Calculated properties

Within PBEsol, V3Te4 (C2/m) (+4.5% shear strain between [100] and [010]) is found to have a nearest-neighbor distance averaged over all atoms of 2.629 Å, a shortest Te–neighbor distance in the first coordination shell of 2.597 Å and a d_max from Te to its first coordination shell of 2.873 Å. Within r2SCAN, tetragonal Ba4SbAsBr2 (I-4m2) is found to have a V/N of 40.6 A^3/atom. Within r2SCAN, triclinic C10H20MgO12 (P-1) is found to have a CBM effective mass of 2.07 m₀. rhombohedral Hf2SrBaO6 (R3m) was studied in PBEsol, where its theoretical band gap E_g equals 3.66 eV. monoclinic Zn3MgTeSe3 (Cm) was studied in HSE06, where its theoretical smallest direct gap equals 2.036 eV. rhombohedral Pb3MnO8 (R-3m) was studied in ωB97X, where its theoretical band gap E_g equals 5.50 eV. tetragonal PbCu2As2 (I-42d) was studied in r2SCAN, where its theoretical band gap E_g equals 0.00 eV. Within PBEsol, Ag3ZrSe4 (Amm2) is found to have a mean density of states in a window of roughly ±0.4 eV centred on E_F of 0.377 states/eV per atom and a ΔE vs. Fmm2 order of 12.83 meV per atom. Within MACE-MPA-0+D3(BJ) (machine-learned potential), monoclinic Al2Ga2P3Sb (Cm) is found to have a G_Hill of 37.50 GPa, a polycrystalline Young's modulus (Hill) of 97.70 GPa, a polycrystalline Poisson's ratio ν (Hill average) of 0.303, a calculated Vickers hardness (empirical relation) of 5.663 GPa, an aggregate compressional wave velocity V_P of 5.872 km s⁻¹ and a transverse elastic wave velocity in the polycrystal of 3.124 km s⁻¹. Within optB88-vdW, tetragonal CoNb4P (P4/mcc) is found to have a theoretical band gap E_g of 0.00 eV. Within PBEsol, cubic AlNi4Nb (F-43m) is found to have a lowest zone-center optical phonon frequency (negative if imaginary) of -79.61 cm^-1. Within PET-OMAD-S (machine-learned potential), monoclinic TiCuTlTe3 (P21/m) is found to have a V/N of 26.1 A^3/atom. tetragonal Fe2NpSi2 (I4/mmm) was studied in LDA, where its mean density of states in a window of roughly ±0.2 eV centred on E_F equals 2.875 states/eV per atom and its maximum site-projected spin moment equals 0.001 Bohr magnetons. Within PET-OMat-S (machine-learned potential), tetragonal TaLaO4 (I41/a) is found to have a V/N of 14.4 A^3/atom. In experiments on TaLaO4 (Cmc21), the volume is 13.70 Å³/atom (diffraction). CsCl-type AlPd (-0.8% (001) biaxial strain) was studied in LAK (remark: doubtful: the k-mesh, or the interpolation on it, may be too coarse), where its E_strain equals -0.009 meV per atom and its mean in-plane stress (negative in compression) equals -0.457 GPa. Within r2SCAN, orthorhombic Ta2TiGe6 (C222) is found to have a V/N of 15.9 A^3/atom.